{"compound": "Li4O(O2)", "space_group": "R-3m", "method": "r²SCAN", "volume [Å³/atom]": 8.6}
{"compound": "Li2Mn6Na3P6", "space_group": "Cmm2", "method": "PBE", "net magnetic moment [μB/atom]": 0.00}
{"compound": "IO6RbRu", "space_group": "Imma", "method": "a study of an altermagnet's splitting in HSE06 (with r²SCAN's k-mesh correction)", "remark": "from a coarse k-mesh", "mean altermagnetic splitting in HSE06 [eV]": 0.047}
{"compound": "LiLuTe2", "space_group": "P-421m", "method": "r²SCAN+rVV10", "volume [Å³/atom]": 28.3}
{"compound": "K3NbO2S2", "space_group": "Fmm2", "method": "HSEsol", "formation energy [eV/atom]": -1.84}
{"compound": "CsReI2Cl2", "space_group": "C2/c", "method": "r²SCAN", "net magnetic moment [μB/atom]": 0.00}
{"compound": "skutterudite iridium triantimonide", "method": "r²SCAN", "volume [Å³/atom]": 25.4, "measured": "volume 24.73 Å³/atom (diffraction)"}
{"compound": "HgSe4W2", "space_group": "P-3m1", "method": "r²SCAN+rVV10", "formation energy [eV/atom]": -0.51}
{"compound": "FeCl3", "space_group": "P63/mcm", "method": "r²SCAN+rVV10", "density [g/cm³]": 2.86, "energy above competing phases [meV/atom]": 56, "cohesive energy [eV/atom]": 3.31, "measured": "FeCl3 (R-3): cohesive energy 3.05 eV per atom (heats of formation); FeCl3 (hexagonal, R-3): density 2.9 g/cm³ (298 K)"}
{"compound": "barium sulfate", "space_group": "Cmcm", "method": "PBE", "density [g/cm³]": 3.69, "energy above competing phases [meV/atom]": 12, "cohesive energy [eV/atom]": 5.13, "measured": "BaSO4 (Pnma): cohesive energy 2929 kJ/mol (298 K, enthalpy of atomisation at 298.15 K); BaSO4 (barite, Pnma): density 4.5 g/cm³ (pure)"}
{"compound": "Be2LaSi2", "space_group": "I4/mmm", "method": "r²SCAN", "computed band gap [eV]": 0.00}
{"compound": "LiCrGe2O6", "space_group": "C2/c", "method": "r²SCAN+U", "mean voltage of taking out all its Li [V]": 4.60}
{"compound": "LiO4SiY", "space_group": "Pbcn", "method": "HSE06", "computed least direct gap [eV]": 7.03, "density [g/cm³]": 4.33, "energy above competing phases [meV/atom]": 52}
{"compound": "CaGa6N6", "space_group": "P-3m1", "method": "r²SCANh", "net magnetic moment [μB/atom]": 0.00}
{"compound": "LuMnO3", "space_group": "Pnma", "method": "r²SCAN", "net magnetic moment [μB/atom]": 0.00}
{"compound": "CsF6RbSr2", "space_group": "R32", "method": "HSE06", "computed least direct gap [eV]": 8.34}
{"compound": "Fe9GaO16Zn2", "space_group": "Pm", "method": "r²SCAN+U", "density [g/cm³]": 5.27, "energy above competing phases [meV/atom]": 21}
{"compound": "NiSc5Si2", "space_group": "Cmcm", "method": "r²SCAN", "net magnetic moment [μB/atom]": 0.00}
{"compound": "RuOCl2F", "space_group": "P42/mnm", "method": "r²SCAN", "largest atomic moment [μB]": 1.12, "magnetisation [T]": 0.00, "lead of parallel spins over the best other order [meV per magnetic atom]": -224}
{"compound": "AgCl6CsPd", "space_group": "F-43m", "method": "r²SCAN", "formation energy [eV/atom]": -0.97}
{"compound": "Li5Fe4O9", "space_group": "I-4m2", "method": "r²SCAN+U", "formation energy [eV/atom]": -1.79}
{"compound": "Cl6VW", "space_group": "R-3", "method": "r²SCAN+U", "formation energy [eV/atom]": -1.19}
{"compound": "HRe2", "space_group": "P-3m1", "method": "PBE", "density [g/cm³]": 19.61, "energy above competing phases [meV/atom]": 20, "cohesive energy [eV/atom]": 5.96, "states at Fermi level [per eV per atom]": 0.40}
{"compound": "Ba4Fe3O12Ti", "space_group": "P3m1", "method": "r²SCAN", "density [g/cm³]": 5.73, "energy above competing phases [meV/atom]": 83, "cohesive energy [eV/atom]": 5.51}